{"formula": "orthorhombic GaB2As3", "sg": "Imm2, No. 44", "xc": "DFT-r2SCAN", "volume per atom [Å³ per atom]": 16}
{"formula": "orthorhombic RuFe2", "sg": "Fmmm, No. 69", "xc": "DFT-PBE", "volume per atom [Å³ per atom]": 13}
{"formula": "Cs4SnGeCl12", "sg": "R-3m", "xc": "DFT-PBEsol", "volume per atom [Å³ per atom]": 30}
{"formula": "NbN", "sg": "Fm-3m", "xc": "SevenNet-0 (machine-learned potential)", "volume per atom [Å³ per atom]": 11, "experiment": "volume 10.52 Å³/atom (diffraction)"}
{"formula": "tetragonal YBa2Cu3O6", "sg": "P4/mmm", "xc": "MACE-MPA-0 (machine-learned potential)", "volume per atom [Å³ per atom]": 15, "experiment": "volume 14.75 Å³/atom (diffraction)"}
{"formula": "orthorhombic Sc4AlN5", "sg": "Immm, No. 71", "xc": "DFT-PBEsol", "volume per atom [Å³ per atom]": 11}
{"formula": "tetragonal PbSnO2", "sg": "I-4m2, No. 119", "xc": "r2SCAN+rVV10", "volume per atom [Å³ per atom]": 19}
{"formula": "orthorhombic KAuS", "sg": "Cmcm, No. 63", "xc": "r2SCAN+D4", "volume per atom [Å³ per atom]": 27, "experiment": "volume 26.89 Å³/atom (diffraction)"}
{"formula": "La2ScAlO6", "sg": "I4/m", "xc": "DFT-PBEsol", "volume per atom [Å³ per atom]": 12}
{"formula": "hexagonal TiGeO4", "sg": "P63mc, No. 186", "xc": "WC", "volume per atom [Å³ per atom]": 23}
{"formula": "cubic cesium chloride", "sg": "Pm-3m, No. 221", "xc": "DFT (LDA)", "volume per atom [Å³ per atom]": 31, "experiment": "volume 35.04 Å³/atom (diffraction)"}
{"formula": "orthorhombic In2TeSe", "sg": "Pmn21, No. 31", "xc": "MACE-MPA-0+D3(BJ) (machine-learned potential)", "volume per atom [Å³ per atom]": 33}
{"formula": "monoclinic Hf2Zr4C3N3", "sg": "C2/m, No. 12", "xc": "DFT (LDA)", "volume per atom [Å³ per atom]": 12}
{"formula": "monoclinic Pt2Al9", "sg": "P21/c, No. 14", "xc": "PET-OMat-S (machine-learned potential)", "volume per atom [Å³ per atom]": 17}
{"formula": "monoclinic SnPt2S3Se3", "sg": "Cm, No. 8", "xc": "MACE-MPA-0+D3(BJ) (machine-learned potential)", "volume per atom [Å³ per atom]": 21}
{"formula": "α-caesium bifluoride", "xc": "RPBE", "volume per atom [Å³ per atom]": 21}
{"formula": "Cd4SSeTe2", "sg": "R3m", "xc": "DFT-PBEsol", "volume per atom [Å³ per atom]": 30}
{"formula": "Ga2S2Se", "sg": "Cc", "xc": "DFT-PBEsol", "volume per atom [Å³ per atom]": 22}
{"formula": "Cu2MnGeS4", "sg": "Pmn21", "xc": "DFT-r2SCAN", "volume per atom [Å³ per atom]": 19}
{"formula": "cubic Al4SbAs3", "sg": "P-43m, No. 215", "xc": "DFT-PBEsol", "volume per atom [Å³ per atom]": 24}
{"formula": "monoclinic Sb4Se3SI4", "sg": "Pm, No. 6", "xc": "PET-MAD-S 1.6+D3(BJ) (machine-learned potential)", "volume per atom [Å³ per atom]": 31}
{"formula": "monoclinic Al2In3P3Sb2", "sg": "Cm, No. 8", "xc": "PET-MAD-S 1.6 (machine-learned potential)", "volume per atom [Å³ per atom]": 27}
{"formula": "monoclinic Hf2TiS6", "sg": "C2/m, No. 12", "xc": "SevenNet-l3i5+D3(BJ) (machine-learned potential)", "volume per atom [Å³ per atom]": 20}
{"formula": "HfSnGeSiO8", "sg": "P-1", "xc": "DFT (LDA)", "volume per atom [Å³ per atom]": 10}
{"formula": "MgCdZn2O4", "sg": "Amm2", "xc": "DFT-r2SCAN", "volume per atom [Å³ per atom]": 13}
{"formula": "tetragonal B8As4Bi3Sb", "sg": "I-4m2, No. 119", "xc": "DFT-PBE", "volume per atom [Å³ per atom]": 17}
{"formula": "MgZnSi2O6", "sg": "C2/c", "xc": "rigid-ion Morse (force field)", "volume per atom [Å³ per atom]": 11}
{"formula": "rhombohedral LiScS2", "sg": "R-3m, No. 166", "xc": "DFT-PBE", "volume per atom [Å³ per atom]": 18}
{"formula": "trigonal Ge5Si2C", "sg": "P3m1, No. 156", "xc": "DFT (LDA)", "volume per atom [Å³ per atom]": 19}
{"formula": "trigonal InBNP", "sg": "P3m1, No. 156", "xc": "DFT-PBEsol", "volume per atom [Å³ per atom]": 14}
{"formula": "cubic Na4BrCl3", "sg": "Pm-3m, No. 221", "xc": "DFT-r2SCAN", "remark": "doubtful: the differences between the cells may be largely numerical noise or rounding", "volume per atom [Å³ per atom]": 23}
{"formula": "trigonal InGaNAs", "sg": "P3m1, No. 156", "xc": "DFT-PBE", "volume per atom [Å³ per atom]": 20}